With r2SCAN+SOC, we obtain for LaPdCuGa intermetallic (R3m) a heat of formation of -0.60 eV/atom.
With rVV10, we obtain for Kr (krypton) (Fm-3m) (at 3 GPa) (remark: doubtful) a directional harmonic mean hole mass ⟨1/m_h*⟩⁻¹ of 1.109 m_0.
Calculations on V5CuCo4 (P4/mmm) with PBEsol yield a volume per atom of 11.5 Å3/atom.
Calculations on alpha-carbon tetrafluoride with HSE06+D3 yield a volume per atom of 13.4 Å3/atom. In experiments on it, the volume is 13.28 Å³/atom (diffraction).
Calculations on post-perovskite MgGeO3 (Cmcm) (+2% biaxial strain in the (100) plane) with optB86b-vdW yield a calculated E_gap of 2.71 eV. As measured, unstrained MgGeO3 (Pbca) has an optical gap of 5.68 eV (polycrystal, 295 K, diffuse reflectance).
With PBEsol, we obtain for the platinum ruthenium nickel silicide Pt2RuNiSi4 (Pm) a volume per atom of 13.8 Å3/atom.
With MACE-MPA-0 (machine-learned potential), we obtain for LiP3O8 (C2/m) (remark: doubtful: it relaxed to a cell whose proportions differ from the given one's by over 8%) a lowest ω_opt(Γ) (< 0 if imaginary) of 27.83 cm-1.
Calculations on orthorhombic CaVO3 with PBEsol yield a density of electronic states g(E) within roughly 0.4 eV on either side of the Fermi level of 0.391 states/eV per atom, a VRH shear modulus G of 108.4 GPa, a Hill-averaged Young's modulus of 275.7 GPa, a ν (Hill average) of 0.272, a longitudinal wave speed c_L in a polycrystal of 8.848 km/s and a v_t (polycrystal) of 4.951 km/s.
Calculations on the zirconium tin tantalum nitride Zr3Sn3Ta2N2 (Fmmm) with HSE06 yield a volume per atom of 18.2 Å3/atom.
With PET-OMat-S (machine-learned potential), we obtain for the magnesium tin iodide MgSn2I6 (C2/m) (remark: doubtful: it includes the strain energy of another functional's geometry) a heat of formation of -0.82 eV/atom.
Calculations on Y2Mn3CoSn4 intermetallic (P-4m2) with r2SCAN yield a volume per atom of 21.7 Å3/atom.
Calculations on RbIBr6 (R-3m) (constrained to the RbICl6 lattice) with PBEsol (remark: doubtful: this method may have relaxed the cell to another structure than the given one) yield a calculated E_gap of 0.00 eV.
Calculations on the nickel aluminum germanide Ni5Al4Ge (P4/mmm) with r2SCAN (remark: without LO-TO splitting) yield a top zone-centre optical mode of 380 cm-1.
Calculations on the vanadium iridium nickel silicide V3IrNi3Si5 (R3m) with BEEF-vdW yield a magnetization M of 0.10 μB per atom.
With PBEsol, we obtain for BaSrZrTaO6 (P4/nmm) (strained +0.75% in shear between [001] and [110]) a density of electronic states g(E) within roughly 0.4 eV on either side of the Fermi level of 0.189 states/eV per atom, a strain-induced change in total energy of 0.163 meV atom⁻¹ and a τ_shear of 0.496 GPa.
With rev-vdW-DF2, we obtain for Ta2ReS2Se4 (P3m1) a volume per atom of 21.3 Å3/atom.